DFT results

* tetragonal PbSnF2I2 in P4mm, tetragonal: GLLB-SC mean electron mass 0.42 m_e
* InAlZnO4 in R3m: SCAN (remark: doubtful: it includes the strain energy of another functional's geometry) energy of formation -2.33 eV/atom
* cubic VPtSi in F-43m, cubic: LDA (remark: doubtful: it includes the strain energy of another functional's geometry) energy of formation -0.45 eV/atom
* triclinic Li4GeO4 (lithium orthogermanate) in P-1, triclinic: PBEsol volume 9.8 Å³/atom; vs lab value: Li4GeO4 (Cmcm): volume = 9.60 Å³/atom (diffraction)
* AlBN2 in P3m1: PBE density 3.267 g/cm³, mean distance to the nearest neighbour 1.649 Å, lattice constant a 2.871 Å, lattice constant c 4.687 Å, mean distance from the B site to its 4 nearest neighbours 1.687 Å
* rhombohedral TaSiC2 in R3m, rhombohedral: PBEsol density of states within about 0.2 eV of the Fermi level 0.365 states/eV per atom, mean Fermi velocity 3.918 10⁵ m/s
* rhombohedral Li2TaNbO6 in R3, rhombohedral: MACE-MPA-0+D3(BJ) (machine-learned potential) volume 10.7 Å³/atom
* CuAu-I GaAlAs2, +1% uniaxial strain parallel to [001]: LDA lowest optical phonon at the zone centre (negative if imaginary) 85.05 cm⁻¹